First-principles data

crystal & space group & case & theory & remark & result & expt. \\
\hline
In$_{2}$LaKCl$_{6}$ & R3 & - & r²SCAN & - & calculated width of the largest electronic gap close to E$_{F}$ 3.751 eV; calculated gap between the highest occupied and lowest unoccupied levels 3.751 eV & - \\
Y2Sc6SbAs7 & Imm2 & - & SevenNet-l3i5 (machine-learned potential) & - & shear sound speed (polycrystalline) 2.720 km s⁻¹; Debye temperature from elastic constants 320.4 K & - \\
ordered SnS$_{1.5}$Te$_{0.5}$ & Pm & Ge-on-Sn substitution (site 2 of 4), 1/8 substitution & optB88-vdW & doubtful: it includes the strain energy of another functional's geometry & energy of substitution 0.7 eV & - \\
Zn$_{2}$Sr(10$\bar{1}$0) slab & P6$_{3}$/mmc & t$_{film}$ = 10.0 Å & HSEsol & - & electron work function 2.5 eV & - \\
VHfO$_{4}$(010) slab & P2/c & t$_{film}$ = 15.3 Å & HSE06 & - & highest spin magnetic moment among all atomic sites 0.837 Bohr magnetons & - \\
NiFe$_{2}$P & P1 & Os-on-Fe substitution (next to 7 Fe, 3 Ni and 4 P), 1/16 substitution & r²SCAN & - & D(E) averaged from about 0.4 eV below to about 0.4 eV above E$_{F}$ 0.616 states/eV per atom; spin polarization near the Fermi level -42.71 %; net spin magnetic moment per cell 37.05 Bohr magnetons; highest spin magnetic moment among all atomic sites 2.780 Bohr magnetons & - \\
ordered W$_{0.5}$Mo$_{0.5}$S$_{0.5}$Se$_{1.5}$ & P2/m & sheet, 1L nanosheet & MS1 & doubtful & VBM depth below vacuum 5.2 eV & - \\
AgScRbCsF$_{6}$ & R3 & - & r2SCANh & - & calculated energy band gap 4.9 eV & - \\
AlTi$_{2}$O$_{5}$ & Cmcm & - & LDA & - & calculated energy band gap 0.0 eV & - \\
wolframite-type magnesium molybdate & - & Ga-on-Mg substitution, 1/4 substitution & r²SCAN & - & a 4.647 Å; cell length b 5.667 Å; lattice parameter c 4.897 Å; average distance from the impurity site to the 6 nearest atoms 2.016 Å; lattice volume change on a per-atom basis -1.049 % & - \\
Ir10NiPd & I4/mmm & - & BEEF-vdW & - & D(E) averaged from about 0.4 eV below to about 0.4 eV above E$_{F}$ 1.139 states/eV per atom & - \\
In$_{2}$B$_{3}$N$_{5}$ & Cm & - & PBEsol & - & calculated gap between the highest occupied and lowest unoccupied levels 0.168 eV & - \\
MgSc2Si2 & P4/mbm & Y substituting for Sc, 1 in 12 & mBEEF & doubtful: it includes the strain energy of another functional's geometry & energy of substitution -0.1 eV & - \\
NpLi$_{4}$O$_{5}$ & I4/m & neutral O vacancy defect (next to 5 Li and 1 Np), 30-atom host supercell & HSE06 & - & calculated gap between the highest occupied and lowest unoccupied levels 0.330 eV; net spin magnetic moment per cell 5 Bohr magnetons; highest spin magnetic moment among all atomic sites 1.659 Bohr magnetons & - \\
orthorhombic strontium stannate(001) slab & Pnma & t$_{film}$ = 5.7 Å & PBEsol & - & VBM depth below vacuum 5.1 eV & SrSnO3 (Pnma): ionisation energy = 8.024 eV (film, 11 nm, in situ UPS) \\
Ga$_{3}$NAsSb & Cm & - & r2SCAN+SOC & - & D(E) averaged from about 0.2 eV below to about 0.2 eV above E$_{F}$ 0.089 states/eV per atom & - \\
TiW4 & I4/m & - & EAM (force field) & - & shear modulus (VRH average) 129.1 GPa; Hill Young's modulus E$_{H}$ 329.7 GPa; C$_{11}$ 408.3 GPa; C$_{12}$ 149.4 GPa; C$_{13}$ 170.7 GPa; C$_{33}$ 417.1 GPa & - \\
PtNiS$_{2}$ & I4$_{1}$22 & - & LDA & doubtful: it includes the strain energy of another functional's geometry & formation energy referenced to the P42/mmc phases of PtS and NiS 16.36 meV atom⁻¹ & - \\
Ru8Si9Ge3 & C2 & - & TPSSh & doubtful: it includes the strain energy of another functional's geometry & formation energy referenced to the P$\bar{4}$c2 phases of Ru$_{2}$Ge$_{3}$ and Ru$_{2}$Si$_{3}$ 20.13 meV atom⁻¹ & - \\
Ga$_{2}$Mn$_{2}$Ge(10$\bar{1}$0) slab & P$\bar{3}$m1 & t$_{film}$ = 7.1 Å & PET-OMat-S (machine-learned potential) & - & E$_{surf}$ 1.3 J/m^2 & - \\
FeMnAs(110) slab & F$\bar{4}$3m & t$_{film}$ = 9.6 Å & LDA & doubtful & magnetization M 0.6 Bohr magnetons per atom & - \\
Ag$_{2}$Te$_{3}$Mo$_{3}$O$_{16}$ & C2 & neutral native Ag interstitial, 24-site supercell, all Δμ = 0 relative to the elemental phases & LDA & doubtful: it includes the strain energy of another functional's geometry & defect formation energy 1.3 eV & - \\
AgPd$_{3}$Te(010) slab & P2$_{1}$/m & t$_{film}$ = 9.4 Å & HISS & - & electron work function 4.7 eV & - \\
CsRhSe2 & P-3m1 & (11-20) surface, 11.6 Å film & HISS & - & calculated energy band gap 1.5 eV & - \\